Calculated properties

compound	space group	case	theory	remark	result	experimental value
KLiS	P4/nmm	-	r2SCAN	-	ρ 2.01 g/cm³; formation energy with respect to competing phases -41 meV per atom; cohesive energy E_c 3.22 eV per atom	-
Cr(OH)F2·H2O	Cmc2_1	-	r²SCAN+U+rVV10	-	mean atomic volume 9.1 Å³ per atom	-
Sc6Rh8Pt8Si7	Fm-3m	-	r2SCAN	-	magnetization M 0.00 Bohr magnetons per atom	-
Ba2AgFeO5	P4/mmm	-	r2SCAN	-	formation energy from the elements -1.93 eV per atom	-
Zr2Fe3Si	P6_3/mmc	-	r2SCAN	-	formation energy from the elements -0.46 eV per atom	-
YMn2CP	Cmcm	-	r2SCAN	-	magnetization M 0.00 Bohr magnetons per atom	-
VS	Cmcm	-	r²SCAN+D4	-	mean atomic volume 15.5 Å³ per atom	VS (P63/mmc): volume = 14.21 Å³/atom (diffraction)
Co6Ga2Se6S3	F222	-	r2SCAN	-	mean atomic volume 21.0 Å³ per atom	-
pyrochlore Tb2Mn2O7	-	-	r²SCAN+U	4f moments left out	highest magnetic moment on any atom 2.72 μB; net magnetization 0.57 T; min(E_non-FM) − E_FM 7 meV per magnetic atom	-
Rb2HgBeF6	Fm-3m	-	r2SCAN	-	mean atomic volume 13.9 Å³ per atom	-
LaPtGa	Pnma	-	r2SCAN	-	ρ 10.35 g/cm³; formation energy with respect to competing phases -20 meV per atom; cohesive energy E_c 5.27 eV per atom; density of states at the Fermi level 0.50 per eV per atom	-
HgTe	P6_3/mmc	-	r²SCAN+D4	-	ρ 9.64 g/cm³; formation energy with respect to competing phases 180 meV per atom; density of states at the Fermi level 0.43 per eV per atom	HgTe (F-43m): density = 8.17 g/cm³
Rb2AgP	Cmcm	-	r²SCAN+rVV10	-	ρ 4.23 g/cm³; formation energy with respect to competing phases -55 meV per atom; cohesive energy E_c 2.51 eV per atom	-
NaSrSb	P-62m	-	r2SCAN	-	ρ 4.03 g/cm³; formation energy with respect to competing phases -75 meV per atom; cohesive energy E_c 2.84 eV per atom	-
GeRuO4	I41md	-	r2SCAN	-	mean atomic volume 10.0 Å³ per atom	-
Ni3UO6	Cmc21	-	r²SCAN+rVV10	-	calculated minimum vertical gap between the valence and conduction bands 1.19 eV	-
CeMg8Zr	P-6m2	-	PBE	-	ρ 3.04 g/cm³; formation energy with respect to competing phases 32 meV per atom; cohesive energy E_c 2.24 eV per atom; density of states at the Fermi level 0.72 per eV per atom	-
MnRuIr	P4/mmm	-	r2SCAN	-	mean atomic volume 13.6 Å³ per atom	-
LiTlAsF5	P-1	-	a learned potential, on a structure that the potential relaxed and DFT didn't	-	volume of the MLFF-optimized structure without DFT optimization 16.09 Å³ per atom; MLFF formation energy E_form of the MLFF-optimised structure without DFT re-optimisation -2.287 eV per atom; machine-learned force field energy above the hull of competing phases (MLFF-optimised geometry, not optimised by DFT) 86 meV per atom	-
Na2GeSe3	C2/m	-	r2SCAN	-	formation energy from the elements -0.87 eV per atom	-
Ruddlesden-Popper Eu2TiO4	-	-	r²SCAN+rVV10	-	magnetization M 1.99 Bohr magnetons per atom	-
LaOs2Ga2B	P4/mmm	-	r2SCAN	-	mean atomic volume 16.6 Å³ per atom	-
Zr3O4S2	I4/mmm	-	PBE	-	mean atomic volume 13.0 Å³ per atom	-
Na3Li4Cu2Cl11	P-1	-	r2SCAN	-	mean atomic volume 21.6 Å³ per atom	-
TbPt2B	P6222	-	PBE	-	ρ 14.01 g/cm³; formation energy with respect to competing phases -69 meV per atom; density of states at the Fermi level 0.23 per eV per atom	-
FePdOCl3	P2_1/m	-	r²SCAN+U+rVV10	-	calculated minimum vertical gap between the valence and conduction bands 1.01 eV	-
CoHfF6	P-1	-	r²SCAN+U	-	bulk modulus B_0 11 GPa	-
Rb3CuS2	R-3c	-	r²SCAN+rVV10	-	mean atomic volume 33.5 Å³ per atom	-
Rb2LiCuCl6	Fm-3m	-	r²SCAN+rVV10	-	highest magnetic moment on any atom 0.81 μB; net magnetization 0.00 T; min(E_non-FM) − E_FM -39 meV per magnetic atom	-
CsMgAs	P2_13	-	r²SCAN+rVV10	-	magnetization M 0.00 Bohr magnetons per atom	-
RbBaGdH6	P-6	-	r2SCAN	-	formation energy from the elements -0.55 eV per atom	-
L21 Ru2TiGe	-	temperature: 900, doping: 20	a constant relaxation time in r²SCAN with spin-orbit coupling	-	thermopower at 900 K for electron doping of 10²⁰ cm⁻³ within the constant scattering time approximation -58 uV/K; Seebeck coefficient at 900 K and a hole concentration of 10²⁰ cm⁻³ in the constant relaxation time approximation 120 uV/K	-